Within DFT (r2SCAN), V3RhPt4 in No. 38 (under 4 GPa) is found to have a mean atomic volume of 13.9 Å³ per atom.

Within PET-OMat-S (machine-learned potential), Ca4N2Se in No. 63 is found to have a mean atomic volume of 20.1 Å³ per atom.

Ti6C3S2 in No. 12 ((100) in-plane biaxial strain of +1%) was studied in hybrid DFT (HSE06), where its mean atomic volume equals 13.1 Å³ per atom.

Within DFT (PBEsol), cubic ScB12 (under 4.5 GPa) is found to have a mean atomic volume of 7.6 Å³ per atom. In experiments on ScB12 (Fm-3m) at ambient pressure, the volume is 7.80 Å³/atom (diffraction).

Within hybrid DFT (HSE06), LaAg3O4 in No. 223 is found to have a mean atomic volume of 14.3 Å³ per atom.

Within DFT (PBEsol), Be6CdHgS8 in F-43m is found to have a mean atomic volume of 16.6 Å³ per atom.

Ge3SiC2 in Imm2 was studied in GFN1-xTB (tight binding), where its mean atomic volume equals 16.3 Å³ per atom.

Within SG4, Sc5Cu4Al in P4/mmm (+1.5% uniaxial strain along [100]) is found to have a mean atomic volume of 17.3 Å³ per atom.

Within hybrid DFT (HSE06), Sc4Co2NiZn in No. 166 (+1.5% uniaxial strain parallel to [1-100]) is found to have a mean atomic volume of 16.1 Å³ per atom.

Ba3Ag2P4 in C2/m was studied in hybrid DFT (HSE06), where its mean atomic volume equals 25.2 Å³ per atom.

AgF2H in No. 166 (under 8 GPa) was studied in WC, where its mean atomic volume equals 10.3 Å³ per atom.

Sc4As2Se3 in No. 12 was studied in DFT (PBEsol), where its mean atomic volume equals 22.2 Å³ per atom.

Within DFT (PBEsol), Pb4SSe3 in No. 65 is found to have a mean atomic volume of 27.6 Å³ per atom.

CO2 in No. 136 (under 2 GPa) was studied in DFT-LDA, where its mean atomic volume equals 10.9 Å³ per atom. Experimentally, CO2 (Pa-3) at ambient pressure has a volume of 14.82 Å³/atom (150 K, diffraction).

Within DFT (PBEsol), Ti2TaSn in No. 131 is found to have a mean atomic volume of 17.7 Å³ per atom.

Within DFT (r2SCAN), CaMgTi4O10 in No. 38 (-1% uniaxial strain parallel to [001]) is found to have a mean atomic volume of 13.8 Å³ per atom.

Ga5BP4Sb2 in No. 156 was studied in PET-OMAD-S (machine-learned potential), where its mean atomic volume equals 21.0 Å³ per atom.

YAgSSe in No. 4 (under 2 GPa) was studied in hybrid DFT (HSE06), where its mean atomic volume equals 22.5 Å³ per atom.

LiNbO3-type ZnSnO3 in R3c (-0.75% biaxial strain in the (11-20) plane) was studied in DFT (r2SCAN), where its mean atomic volume equals 11.2 Å³ per atom.

Hf6NO in P-3 was studied in DFT (PBEsol), where its mean atomic volume equals 16.9 Å³ per atom.

Within DFT-LDA, FeRh4AuGa2 in No. 123 ((001) in-plane biaxial strain of +3%) is found to have a mean atomic volume of 13.5 Å³ per atom.

Within DFT (r2SCAN), La5As4Bi in I4/mmm (-2% uniaxial strain along [110]) is found to have a mean atomic volume of 30.7 Å³ per atom.

HfVS3Te in No. 156 was studied in vdW-DF-C09, where its mean atomic volume equals 21.4 Å³ per atom.

Within DFT (r2SCAN), Hf3Zr2MnGaSb2 in No. 38 (treated as non-magnetic) is found to have a mean atomic volume of 20.9 Å³ per atom.

Fe4Ni8In3Ga in No. 221 was studied in DFT (r2SCAN), where its mean atomic volume equals 12.9 Å³ per atom.

Within r2SCAN+D3(BJ), Sb4As2TeS3 in No. 8 is found to have a mean atomic volume of 26.0 Å³ per atom.

CoNb6 in No. 139 (-0.75% uniaxial strain parallel to [001]) was studied in PET-MAD-S 1.6 (machine-learned potential), where its mean atomic volume equals 16.9 Å³ per atom.

SnPt2S2Se4 in No. 156 was studied in rev-vdW-DF2, where its mean atomic volume equals 21.6 Å³ per atom.

Nb3VS8 in No. 187 was studied in r2SCAN+D3(BJ), where its mean atomic volume equals 18.9 Å³ per atom.

CdHgS2 in No. 160 ((10-10) in-plane biaxial strain of +1.5%) was studied in DFT (PBEsol), where its mean atomic volume equals 25.3 Å³ per atom.

Within DFT (r2SCAN), HgSnSe in No. 160 is found to have a mean atomic volume of 37.8 Å³ per atom.

InCu2Sb in P4/mmm was studied in DFT-LDA, where its mean atomic volume equals 18.7 Å³ per atom.